Calculated properties

PET-OMat-S (machine-learned potential) gives Mn2Al5Ga (space group Pbam) (remark: not the ground state) a volume of 14.5 Å³/atom. DFT-r2SCAN gives AlCu2Pt2 (space group R-3m) a volume of 13.8 Å³/atom. mBEEF gives Al3LaPd2RhY2 (space group Amm2) a volume of 20.2 Å³/atom. DFT-PBEsol gives indium tantalate (InTaO4) (space group Cmcm) (biaxial ε_∥ = -1.6%, (001) plane) a volume of 14.5 Å³/atom. As measured, unstrained InTaO4 (P2/c) has a volume of 11.98 Å³/atom (diffraction). DFT-r2SCAN predicts that Cu2GeS3TeZn (space group P1) (under 6 GPa) has a volume of 19.1 Å³/atom. MACE-MPA-0 (machine-learned potential) gives MgCd3SeTe3 (space group Amm2) a volume of 34.5 Å³/atom. r2SCAN+D3(BJ) gives As5P3 (space group P1) (P1 ordered phase, 42% dissimilar pairs) a volume of 22.0 Å³/atom. GFN1-xTB (tight binding) predicts that SnGe (space group P63mc) has a volume of 28.3 Å³/atom. HSEsol gives Nb5Ge3 (space group I4/mcm) (at 5 GPa) a volume of 15.9 Å³/atom. SevenNet-0 (machine-learned potential) gives PbHg3STe3 (space group R3m) a volume of 36.7 Å³/atom. HSE12s predicts that Zr4MoGa3 (space group I4/mcm) (at 16 GPa) has a volume of 17.0 Å³/atom. DFT-PBEsol predicts that Ni4Ti3 (space group R-3) (under 3 GPa) has a volume of 12.4 Å³/atom. Experiment gives Ni4Ti3 (R-3) at ambient pressure a volume of 13.03 Å³/atom (293 K, diffraction). rev-vdW-DF2 gives S2Sb (space group Pa-3) a volume of 22.8 Å³/atom. DFT-HSE06 predicts that Br2Cl4SeTl2 (space group I4/mmm) (biaxial ε_∥ = -3%, (001) plane) has a volume of 28.8 Å³/atom. DFT-HSE06 gives NiPd5 (space group P-62m) a volume of 14.6 Å³/atom. r2SCAN+rVV10 gives Bi2Ge2S5 (space group P-3m1) (biaxial ε_∥ = +2.4%, (0001) plane) a volume of 23.8 Å³/atom.